Simulation summary

r2SCAN predicts that Li4Ba3SrF12 in Im-3m has a V/N of 12.2 Å3/atom.

r2SCAN gives Pt5PbGe in P4/mmm, No. 123 a V/N of 16.9 Å3/atom.

r2SCAN gives CaZn4O5 in Cm, No. 8 a V/N of 12.7 Å3/atom.

When YSF (P63/mmc) is measured, the volume is 19.88 Å³/atom (diffraction). optB86b-vdW gives alpha-YSF in P4/nmm a V/N of 16.1 Å3/atom.

r2SCAN predicts that PtSbS in P213, No. 198 has a V/N of 20.3 Å3/atom.

r²SCAN+rVV10 predicts that KNaMo2O7 in P21, No. 4 has a V/N of 13.7 Å3/atom.

r2SCAN predicts that NaAlGeO4 in I-4, No. 82 has a V/N of 13.9 Å3/atom.

r2SCAN predicts that ZrCo2Si2 in I4/mmm has a V/N of 13.3 Å3/atom.

PBEsol predicts that RbZr3C2O2 in P3m1 has a V/N of 13.9 Å3/atom.

r2SCAN gives K2NiF4-type Rb2MgF4 in I4/mmm, No. 139 a V/N of 16.2 Å3/atom.

r2SCAN predicts that Ra3Au in P-3m1, No. 164 has a V/N of 59.9 Å3/atom.

As measured, TlBiS2 (R-3m) has a volume of 26.59 Å³/atom (295 K, diffraction). r2SCAN predicts that TlBiS2 in R-3m, No. 166 has a V/N of 27.4 Å3/atom.

r²SCAN+rVV10 gives BaHfAlP3 in Cmcm, No. 63 a V/N of 22.9 Å3/atom.

rev-vdW-DF2 predicts that GeMoAsTe2 in P-3m1, No. 164 has a V/N of 25.0 Å3/atom.

In experiments on YSb (Fm-3m), the volume is 29.28 Å³/atom (diffraction). r2SCAN predicts that YSb in P63/mmc, No. 194 has a V/N of 30.4 Å3/atom.

Measurements on NbSeBr3 (P2/c) find a volume of 28.31 Å³/atom (293 K, diffraction). r²SCAN+D4 gives NbSeBr3 in P63/m, No. 176 a V/N of 37.5 Å3/atom.

When La2GeI2 (R-3m) is measured, the volume is 37.51 Å³/atom (diffraction). vdW-DF3-opt2 predicts that La2GeI2 in R-3m, No. 166 has a V/N of 36.7 Å3/atom.

r²SCAN+rVV10 predicts that NaSc4Se5 in I4/m has a V/N of 20.7 Å3/atom.

r2SCAN gives ScC in C2/m a V/N of 13.1 Å3/atom.

Experimentally, YPo (Fm-3m) has a volume of 30.53 Å³/atom (diffraction). r2SCAN gives YPo in Fm-3m a V/N of 31.8 Å3/atom.

r²SCAN+rVV10 gives IrSbSe in Pmn21 a V/N of 20.7 Å3/atom.

r2SCAN predicts that KCdSb3O6 in R3 has a V/N of 20.2 Å3/atom.

r²SCAN+rVV10 predicts that GeH2·NH3·H2O in P21/c, No. 14 has a V/N of 9.6 Å3/atom.

r²SCAN+rVV10 predicts that Zn7O6Cl2 in P-4m2 has a V/N of 13.7 Å3/atom.

HSE06 predicts that SrGaGeH in P3m1 has a V/N of 19.2 Å3/atom.

r2SCAN gives CaPdBN in P4/nmm a V/N of 13.5 Å3/atom.

r2SCAN predicts that CdBeSiO4 in I-4 has a V/N of 11.3 Å3/atom.

r2SCAN predicts that Pt4Cu4Zn in I4/mmm has a V/N of 13.6 Å3/atom.

r2SCAN predicts that Mn2Fe2N in P4/mmm, No. 123 has a V/N of 11.7 Å3/atom.

In the lab, PdSn2 (I41/acd) shows a volume of 21.37 Å³/atom (diffraction). r2SCAN gives PdSn2 in Fm-3m, No. 225 a V/N of 22.7 Å3/atom.

r2SCAN predicts that KNa2B3O6 in P21/c, No. 14 has a V/N of 12.1 Å3/atom.

As measured, CsNdNb2O7 (Pmc21) has a volume of 15.13 Å³/atom (diffraction). r2SCAN gives CsNdNb2O7 in P4/mmm, No. 123 a V/N of 15.6 Å3/atom.